We ran DFT-r2SCAN on Co2NiAl (I-4m2) and found that its density of states at the Fermi energy is 0.74 per eV per atom.
When C26H28N6O4S2 (P-1) is calculated with r2SCAN+rVV10, the electron effective mass at 2° from [101̄] is 6.8 m_0 and the electron effective mass at 20° from [101] is 10 m_0.
We ran DFT-HSE06 on FrSr(BH₄)₃ (P2₁2₁2) and found that its theoretical energy gap is 7.03 eV.
When Co₄PdGa₅ (P4/mmm) is calculated with DFT-r2SCAN, the EFG tensor eigenvalue Vzz for Pd is 1.67 ×10²¹ V/m², the ηQ(Pd) is 0.00, the unsigned quadrupole coupling constant (QCC) of Pd is 26.7 MHz and the Pd NQR frequency ν_NQR (highest line) is 8.01 MHz.
When Cs₂NpF₆ (P3̄m1) is calculated with DFT-r2SCAN, the net magnetization is 0.00 μB/atom.
When Sr₂Cu₃Si₅ (Ibam) is calculated with DFT-r2SCAN, the mean Bader effective charge QB of Sr is 1.35 e, the mean Bader effective charge QB of Cu is -0.36 e and the mean Bader effective charge QB of Si is -0.32 e.
Experiment gives MgWO4 (P2/c) a volume of 10.98 Å³/atom (diffraction). We ran r2SCAN+rVV10 on magnesium tungsten oxide (C2/c) and found that its average volume per atom is 11.7 A^3/atom.
When Cu3VTe3S (R3m) is calculated with DFT-r2SCAN, the mean Bader effective charge QB of Cu is 0.26 e, the mean Bader effective charge QB of V is 1.24 e, the mean Bader effective charge QB of Te is -0.41 e and the mean Bader effective charge QB of S is -0.81 e.
We ran r2SCAN+rVV10 on C₈H₈AgF₃N₄O₃S (P1̄) and found that its electron occupation of the 2p subshell per fluorine atom is 5.1 and its normalized first moment of the occupied F 2p projected density of states about the VBM is -6.78 eV.
When Rb₄PaU₃S₁₂ (Im3̄m) is calculated with r2SCAN+rVV10, the average electron effective mass is 4.70 m_0.
We ran DFT-r2SCAN on Ba8AgZn2 (C2/m) and found that its density of states at the Fermi energy is 1.04 per eV per atom.
We ran r2SCAN shifted to the HSE06 gap on Ba3CaSi2 (Ibam) and found that its na(589 nm) is 4.59, its nb(589 nm) is 4.44 and its refractive index along the c axis at 589 nm is 3.97.
We ran DFT-r2SCAN on Sr₂Pd₁₂Ge₇ (P6̄) and found that its density of states at the Fermi energy is 0.48 per eV per atom.
When NbVWMo (F4̄3m) is calculated with DFT-r2SCAN, the electron occupation of the 4d subshell per niobium atom is 4.3, the mean energy of the filled niobium 4d states measured from the Fermi level is -2.07 eV, the electron occupation of the 3d subshell per vanadium atom is 3.9, the mean energy of the filled vanadium 3d states measured from the Fermi level is -1.34 eV, the electron occupation of the 5d subshell per tungsten atom is 4.9 and the mean energy of the filled tungsten 5d states measured from the Fermi level is -2.23 eV.
When GaUCl₆ (C2/m) is calculated with r2SCAN+rVV10, the E_above_hull is 160 meV per atom, the cohesive energy Ec is 3.81 eV/atom, the volumetric mass density is 3.63 g/cc and the formation enthalpy with spin-orbit coupling is -1.715 eV/atom.
When Sr₂HgP₂ (Cmc2₁) is calculated with r2SCAN+rVV10, the average volume per atom is 26.6 A^3/atom.